Within r²SCAN, monoclinic sodium lutetium gold sulfide (Na7Lu8AuS16) (space group C2) is found to have an average volume per atom of 22 Å³ per atom.
monoclinic thallium calcium iodide (TlCaI3) (space group C2/m) was studied in r²SCAN, where its average volume per atom equals 45 Å³ per atom.
Within r²SCAN+rVV10, Be9Te6Se2Br2 (space group Pmm2) is found to have an average volume per atom of 22 Å³ per atom.
Within HSE06+D3, monoclinic CsAs4O6F (space group C2) is found to have an average volume per atom of 20 Å³ per atom.
Within r²SCAN+rVV10, LiSr2Cu3Se4 (space group Pmc21) is found to have an average volume per atom of 20 Å³ per atom.
orthorhombic LaPd2Ga intermetallic (space group Pnma) was studied in r²SCAN, where its average volume per atom equals 20 Å³ per atom.
monoclinic Ga2SnO4Cl2 (space group C2/m) was studied in r²SCAN+rVV10, where its average volume per atom equals 15 Å³ per atom.
Al4CON2 (space group Pm) was studied in HSE06, where its average volume per atom equals 11 Å³ per atom.
Within r²SCAN+rVV10, tetragonal Hf2Si2TeS (space group P4mm) is found to have an average volume per atom of 19 Å³ per atom.
orthorhombic thallium chloride (TlCl3) (space group Cmcm) was studied in r²SCAN+rVV10, where its average volume per atom equals 26 Å³ per atom.
Within PBE, cubic mercury telluride (HgTe) (space group F-43m) is found to have an average volume per atom of 37 Å³ per atom. When it is measured, the volume is 34.01 Å³/atom (diffraction).
Pt7AuO16 (space group P-1) was studied in r²SCAN, where its average volume per atom equals 11 Å³ per atom.